According to DFT-PBE, tetragonal strontium hafnate has a formation energy from the elements of -3.32 eV per atom. Measurements on SrHfO3 (monoclinic) find a formation enthalpy of -1827 kJ/mol.
At the r2SCAN+rVV10 level, Ba3ZrHf2O9 (P4/mmm, #123) (remark: doubtful: it includes the strain energy of another functional's geometry) shows a formation energy from the elements of -3.79 eV per atom.
At the MACE-MPA-0 (machine-learned potential) level, CdCoTe2 (P-4m2, #115) shows a formation energy from the elements of -0.08 eV per atom.
According to DFT-PBE, MoFeCo2P2 (P-62m) has a formation energy from the elements of -0.58 eV per atom.
At the DFT-PBE level, Ba2SnNbO6 (P4/mmm, #123) shows a formation energy from the elements of -2.45 eV per atom.
According to DFT-PBEsol, GeSi2 (P-3m1, #164) (remark: doubtful: it includes the strain energy of another functional's geometry) has a formation energy from the elements of 0.02 eV per atom.
According to DFT-PBE, Al6P3As2Sb (P3m1, #156) has a formation energy from the elements of -0.46 eV per atom.
At the PET-OMat-S (machine-learned potential) level, ordered In0.25Ga0.5Al0.25P (Cm, #8) shows a formation energy from the elements of -0.40 eV per atom.
At the DFT-PBE level, Li2Ni3Si (P4332, #212) shows a formation energy from the elements of -0.34 eV per atom.
According to DFT-r2SCAN, ordered LiMg0.5Cd0.5 (P63/mmc, #194) has a formation energy from the elements of -0.08 eV per atom.
According to SevenNet-0 (machine-learned potential), yttrium tantalate (YTaO4) (P-4m2, #115) has a formation energy from the elements of -3.06 eV per atom. When YTaO4 (M' monoclinic, P2/c) is measured, the formation enthalpy is -2067 kJ/mol (powder, 298 K, oxide melt solution calorimetry with literature oxide enthalpies).
According to DFT (LDA), Cs2Sn2Cl3Br3 (P4mm) (remark: doubtful: it includes the strain energy of another functional's geometry) has a formation energy from the elements of -1.53 eV per atom.
At the revPBE+D3 level, In2GaSb3 (I-4m2, #119) shows a formation energy from the elements of -0.15 eV per atom.
At the optB88-vdW level, InBN2 (P3m1) (remark: doubtful: it includes the strain energy of another functional's geometry) shows a formation energy from the elements of 0.46 eV per atom.
According to DFT (LDA), FeNiBi2 (Cmmm) (remark: doubtful: it includes the strain energy of another functional's geometry) has a formation energy from the elements of 0.37 eV per atom.
According to revPBE, Bi3AlN4 (P-43m) has a formation energy from the elements of 0.50 eV per atom.